{"compound": "NaMgVO4", "space_group": "Pnma", "system": "neutral V vacancy", "method": "r²SCAN+U", "change of the net moment by a vacancy [μB]": 1}
{"compound": "velikite (Cu2HgSnS4)", "method": "the study of doping limits (r²SCAN+rVV10, against HSE06's band edges)", "p-type doping limit above the valence-band top [eV]": 0.13, "n-type doping limit below the conduction-band bottom [eV]": 0.12}
{"compound": "Na2ZnGeO4", "space_group": "Pc", "system": "(032) surface", "method": "r²SCAN+rVV10", "remark": "may be polar", "surface energy [J/m2]": 0.88}
{"compound": "BiMg3V16O36", "space_group": "P1", "method": "r²SCAN+U", "density [g/cm³]": 4.22, "energy above competing phases [meV/atom]": 72}
{"compound": "monoclinic Ga16Sn7TcO32", "space_group": "Cm, no. 8", "method": "r2SCAN", "volume [Å³/atom]": 14.9}
{"compound": "orthorhombic Sc4C2As", "space_group": "Cmcm, no. 63", "method": "r²SCAN, for its lowest face", "surface energy [J/m²]": 1.13, "work function [eV]": 3.48}
{"compound": "SrRh6B4", "space_group": "P6/mmm", "system": "(0001) surface", "method": "r2SCAN", "remark": "on (0001), next to Rh", "barrier to splitting gaseous CH4 in r2SCAN [eV]": 0.169, "barrier to splitting adsorbed CH4 in r2SCAN [eV]": 0.64, "transition-state energy for splitting CH4 in r2SCAN [eV]": 0.17, "energy of CH4's fragments side by side in r2SCAN [eV]": -0.20}
{"compound": "Ba3V2O8", "space_group": "R-3m", "method": "r²SCAN+rVV10", "bulk modulus [GPa]": 84}
{"compound": "monoclinic YSc3O6", "space_group": "P21/m, no. 11", "method": "r2SCAN", "density [g/cm³]": 4.62, "energy above competing phases [meV/atom]": 43, "cohesive energy [eV/atom]": 7.13}
{"compound": "cubic SrLa2O4", "space_group": "Fd-3m, no. 227", "method": "HSE06", "least vertical distance from the electrons' band to the next, near its edge, in HSE06, up to 5 eV [eV]": 0.12}
{"compound": "rhombohedral BiInSe3", "space_group": "R3m, no. 160", "method": "the RPA on parting layers (on PBEsol's orbitals, with rev-vdW-DF2's spacing and relaxation)", "exfoliation energy by the RPA [meV/Å²]": 19.2}
{"compound": "K2Na2Gd4Nb2O13", "space_group": "C2/c", "method": "r2SCAN", "bulk modulus [GPa]": 93}
{"compound": "hexagonal SrIn2P2", "space_group": "P63/mmc, no. 194", "method": "G0W0 with the Wannier-Mott model (from r²SCAN)", "remark": "with the binding by the Wannier-Mott model", "calculated optical gap by G0W0 and the Bethe-Salpeter equation [eV]": 1.11, "energy of the lowest direct exciton by G0W0 and the Bethe-Salpeter equation [eV]": 1.11}
{"compound": "tetragonal Sr12Ga14O33", "space_group": "I-4, no. 82", "method": "r2SCAN", "calculated band gap [eV]": 1.50}
{"compound": "ScSbSe3", "space_group": "P21/m", "method": "HSE06", "calculated least direct gap [eV]": 1.49}
{"compound": "monoclinic AgMgGaSe3", "space_group": "Cm, no. 8", "system": "Va_Ga^{0} defect, μ_Ga at the Ga-rich limit", "method": "r²SCAN+rVV10", "defect formation energy [eV]": 3.48}
{"compound": "trigonal Hf6CN2", "space_group": "P-31m, no. 162", "method": "r2SCAN", "energy of formation [eV/atom]": -1.16}
{"compound": "monoclinic Ga2Al2TiO8", "space_group": "C2/m, no. 12", "method": "r2SCAN", "shear modulus [GPa]": 93, "Young's modulus [GPa]": 237}
{"compound": "Ta3AlC2", "space_group": "P63/mmc", "method": "LDA", "shear modulus [GPa]": 172, "Young's modulus [GPa]": 419}
{"compound": "monoclinic Ca2Ni3O8", "space_group": "C2/m, no. 12", "method": "r²SCAN, without spin-orbit coupling, over all directions", "mean electron mass [m_e]": 2.11}
{"compound": "rhombohedral Al2CO", "space_group": "R-3m, no. 166", "system": "F_i defect", "method": "a hydrogen-like model (on r²SCAN's band mass)", "remark": "a hydrogen-like estimate", "defect's acceptor level, above the valence-band top [eV]": 0.07, "defect's deepest level, from the nearer band edge [eV]": 0.07}
{"compound": "monoclinic In7Ga24AlO48", "space_group": "Cm, no. 8", "method": "B3LYP", "density [g/cm³]": 5.66, "energy above competing phases [meV/atom]": 99}
{"compound": "orthorhombic Sr2Pt3Ga5", "space_group": "Ibam, no. 72", "method": "r2SCAN", "bulk modulus [GPa]": 95}
{"compound": "Dy5BS4", "space_group": "I4/m", "system": "(001) surface", "method": "RPBE", "adsorption energy of H by RPBE [eV]": -0.58}
{"compound": "NdFeO3", "space_group": "Pnma", "system": "neutral Fe vacancy, Fe-rich", "method": "r²SCAN+U", "defect formation energy [eV]": 6.54}
{"compound": "trigonal Mn2TiS6", "space_group": "P-3m1, no. 164", "method": "r²SCAN+rVV10", "density [g/cm³]": 3.47, "energy above competing phases [meV/atom]": 1, "cohesive energy [eV/atom]": 4.40}
{"compound": "monoclinic TaNi3", "method": "r2SCAN", "volume [Å³/atom]": 12.0, "observed": "TaNi3 (Pmmn): volume = 12.34 Å³/atom (diffraction)"}
{"compound": "hexagonal Mg(SH)I", "space_group": "P63mc, no. 186", "system": "scheme: MBD-FI, parts: layers", "method": "HSE06 without dispersion (on r²SCAN+rVV10's structures)", "exfoliation energy in HSE06 without a dispersion term [meV/Å²]": 6.4}
{"compound": "K2TiO3", "space_group": "Pnma", "system": "neutral O vacancy", "method": "r²SCAN+rVV10", "change of the net moment by a vacancy [μB]": 0.00}
{"compound": "tetragonal La5SbTe4", "space_group": "I4/mmm, no. 139", "system": "(001) face", "method": "r²SCAN+rVV10", "surface energy [J/m2]": 0.56}
{"compound": "CoSn4", "space_group": "Ccce", "method": "r2SCAN", "density [g/cm³]": 7.92, "energy above competing phases [meV/atom]": 87, "cohesive energy [eV/atom]": 3.47, "states at Fermi level [per eV per atom]": 0.38}
{"compound": "monoclinic Cu2CdGeTe3Se", "space_group": "Cm, no. 8", "method": "derived from HSE06, and from the study of doping limits (r²SCAN+rVV10, against HSE06's band edges)", "span between the two doping limits [eV]": 0.59}